Computed values

DFT-PBEsol gives Mg2TlCd (F-43m) a density of states within about 0.2 eV of the Fermi level of 0.472 states/eV per atom.
DFT (r2SCAN) gives C14 HfCr2 a volume of 14.6 Å³/atom.
DFT-PBE gives an atomically thin sheet of SnGeBi4Te8 (+0.75% in-plane uniaxial strain perpendicular to the shortest lattice vector) a hole mass (harmonic mean over directions) of 0.672 m_e, an energy relative to the unstrained cell of 0.257 meV/atom and a uniaxial stress, positive in tension of 0.514 N/m.
HSE06@PBE gives ordered Cd0.25Zn0.75O (Amm2) a theoretical band gap of 1.94 eV. Experimentally, Cd0.25Zn0.75O (alloy, P63mc) has a band gap of 2.46 eV (film, near-band-edge luminescence).
DFT-PBE predicts that TaNbC (P-3m1) (-1.5% (11-20) biaxial strain) has a lattice constant a of 3.105 Å, a lattice constant c of 9.796 Å, a density of 11.47 g/cm³, a mean distance to the nearest neighbour of 2.165 Å, a shortest distance from C to its first shell of neighbours of 2.163 Å and a longest distance from C to its first shell of neighbours of 2.202 Å.
DFT-PBEsol gives HfMoC2 (P4/mmm) (on the lattice of HfTiC2) a density of states within about 0.2 eV of the Fermi level of 0.404 states/eV per atom and a mean Fermi velocity of 6.611 10⁵ m/s.
DFT (LDA) gives ordered Mg0.5Zn0.5O (P4/mmm) (+1.5% (001) biaxial strain) an energy relative to the unstrained cell of 3.805 meV/atom and a mean in-plane stress, positive in tension of 4.187 GPa.
DFT-PBEsol gives EuMg2Bi2 (P-3m1) a volume of 30.1 Å³/atom. Experimentally, it has a volume of 30.90 Å³/atom (173 K, diffraction).
DFT-PBE predicts that L10 AuCu (P4/mmm) (remark: doubtful) has a mean Fermi velocity of 11.12 10⁵ m/s.
PET-OMat-S (machine-learned potential) predicts that LiInW2O8 (C2/c) (+3% shear strain between [100] and [010]) has an energy relative to the unstrained cell of 1.343 meV/atom and a shear stress of 1.186 GPa.
DFT-PBE predicts that AlSb (F-43m) (remark: doubtful) has a mean electronic relative permittivity of 12.16 and a long-wavelength refractive index (mean over directions) of 3.487. Measurements on it find an electronic permittivity of 10.24 (cubic) and a refractive index of 3.2 (cubic, at 5000 nm).
DFT-PBEsol gives Ni3Cu3Sn2 (R-3m) (at 15 GPa) a density of states within about 0.2 eV of the Fermi level of 0.422 states/eV per atom.
rev-vdW-DF2 gives B2 RuAl (Pm-3m) a bulk modulus of 205 GPa. As measured, it has a bulk modulus of 208 GPa.
DFT-PBEsol gives Ti2Ta3NbN6 (P-6m2) an energy of formation of -1.47 eV/atom.
PET-OMAD-S (machine-learned potential) gives AuCu2 (P-3m1) a volume of 13.6 Å³/atom.
DFT-PBEsol predicts that Na2Mg2CS (P4mm) (-1.5% (001) biaxial strain) has a lattice constant a of 4.021 Å, a lattice constant c of 6.530 Å, a density of 2.180 g/cm³, a mean distance to the nearest neighbour of 2.441 Å, a shortest distance from Na to its first shell of neighbours of 2.664 Å and a longest distance from Na to its first shell of neighbours of 3.201 Å.
DFT-PBE predicts that K2CuSb (Cmcm) (-1% (001) biaxial strain) has a theoretical smallest direct gap of 1.267 eV.
DFT (LDA) predicts that SnReSe4 (P-6m2) (lattice fixed to that of SnReS4) has a density of states within about 0.2 eV of the Fermi level of 0.683 states/eV per atom.
DFT (r2SCAN) predicts that TiVSi2 (Pmmm) has a volume of 13.6 Å³/atom.
GFN1-xTB (tight binding) predicts that brookite (TiO2) (uniaxially strained by -0.5% along [010]) has a theoretical smallest direct gap of 2.126 eV. When unstrained TiO2 (brookite, Pbca) is measured, the band gap is 3.0 eV.
DFT (r2SCAN) gives Ga4ScAlN6 (Cm) (-2.4% uniaxial strain along [001]) a hole mass (harmonic mean over directions) of 0.706 m_e, an energy relative to the unstrained cell of 4.814 meV/atom and a uniaxial stress, positive in tension of -5.408 GPa.
DFT-PBE gives B1 LaS a volume of 25.4 Å³/atom. Measurements on LaS (Fm-3m) find a volume of 24.24 Å³/atom (diffraction).
DFT (r2SCAN) predicts that Cu (Fm-3m) has an elastic constant C44 of 89.62 GPa, a Poisson's ratio (Hill average) of 0.345, a longitudinal speed of sound in a polycrystal of 5.100 km/s, a transverse speed of sound in a polycrystal of 2.482 km/s and an elastic Debye temperature of 367.1 K. Experimentally, Cu (Fm-3m) has a C44 of 75 GPa (single crystal, 300 K), a Poisson's ratio of 0.33 (fcc, approximate), a longitudinal speed of sound of 4.76 km/s (293 K, ultrasonic), a transverse speed of sound of 2250 m/s (polycrystal, ultrasonic) and a Debye temperature of 342 K (from elastic constants).
DFT (LDA) predicts that Co2Pd2Si3Ge (Pm) has a density of states within about 0.2 eV of the Fermi level of 0.378 states/eV per atom.